AgInSiS4 (I-4)
functional: r2SCAN
volume per atom: 22.8 Å³ per atom

Cd2AlPN4 (#31)
functional: PBEsol
volume per atom: 12.0 Å³ per atom

CaHgAsCl (#166)
functional: PET-OMAD-S+D3(BJ) (machine-learned potential)
volume per atom: 23.0 Å³ per atom

SrCaSb (#139), 2 GPa
functional: PBEsol
volume per atom: 31.7 Å³ per atom

ordered In0.75Ga0.125Al0.125Sb (#160)
functional: r2SCAN
volume per atom: 33.7 Å³ per atom

beta-gallium(III) oxide, +2% uniaxial strain parallel to [010]
functional: r2SCAN
volume per atom: 10.6 Å³ per atom
measured: unstrained Ga2O3 (C2/m): volume 10.44 Å³/atom (273 K, diffraction)

MnReGa2Si2 (#74)
functional: HISS
volume per atom: 12.8 Å³ per atom

Ga4BAs5 (#160), -1% uniaxial strain parallel to [11-20]
functional: GFN1-xTB (tight binding)
volume per atom: 21.7 Å³ per atom

hafnium diphosphide (#191)
functional: rev-vdW-DF2
volume per atom: 16.2 Å³ per atom

ZnAs (Pbca)
functional: r2SCAN
volume per atom: 19.4 Å³ per atom
measured: volume 19.46 Å³/atom (100 K, diffraction)

La4O4TeS (Cmmm), +1.6% biaxial strain in the (100) plane
functional: PBEsol
volume per atom: 20.9 Å³ per atom

MgYPd4 (#216)
functional: LDA
volume per atom: 16.9 Å³ per atom

LiAgIn2Se3S (#1)
functional: PBEsol
volume per atom: 25.6 Å³ per atom

LaFeC (#129)
functional: WC
volume per atom: 16.7 Å³ per atom

InWO4 (#65)
functional: PBEsol
volume per atom: 12.1 Å³ per atom

Ni8Sn (#139), under biaxial strain of -3% in the (001) plane
functional: PBEsol
volume per atom: 11.0 Å³ per atom

high-cristobalite aluminium phosphate
functional: HSE06
volume per atom: 17.4 Å³ per atom
measured: AlPO4 (P3121): volume 12.89 Å³/atom (diffraction)

CoRu3Ni4 (P4/mmm)
functional: MACE-MPA-0 (machine-learned potential)
volume per atom: 12.2 Å³ per atom

Sr2HgGe (#225)
functional: PET-OMAD-S (machine-learned potential)
volume per atom: 28.6 Å³ per atom

Sn3Ge3Se3STe2 (#8)
functional: r2SCAN
volume per atom: 27.3 Å³ per atom

Mg3Zn2O5 (C2/m)
functional: PET-OMat-S (machine-learned potential)
volume per atom: 9.9 Å³ per atom

ordered Cd0.6Hg0.4Se0.2Te0.8 (#160), under biaxial strain of -1.6% in the (10-10) plane
functional: Stillinger-Weber (force field)
volume per atom: 32.0 Å³ per atom

TiNbP2 (#164)
functional: HISS
volume per atom: 15.4 Å³ per atom

Fr2MoAgI6 (#225)
functional: r2SCAN
volume per atom: 40.7 Å³ per atom

zinc-blende CdTe (F-43m), +1.5% uniaxial strain along [110]
functional: LDA
volume per atom: 33.7 Å³ per atom
measured: unstrained CdTe (F-43m): volume 34.01 Å³/atom (diffraction)

ScAlN2 (C2/m)
functional: HSE06
volume per atom: 11.5 Å³ per atom

α-cristobalite SiO2 (P41212)
functional: r2SCAN
volume per atom: 14.4 Å³ per atom
measured: volume 14.36 Å³/atom (301 K, diffraction)

Be4Te3Se (Amm2)
functional: r2SCAN
volume per atom: 22.3 Å³ per atom

La2RuCuC (#123)
functional: PBEsol
volume per atom: 20.9 Å³ per atom

K2PbSnBi2 (P3m1)
functional: PBEsol+D3(BJ)
volume per atom: 36.1 Å³ per atom

V7Cr (#139)
functional: PBEsol
volume per atom: 12.7 Å³ per atom

zirconium monotelluride (#129)
functional: r2SCAN
volume per atom: 26.4 Å³ per atom
measured: ZrTe (P-6m2): volume 23.68 Å³/atom (diffraction)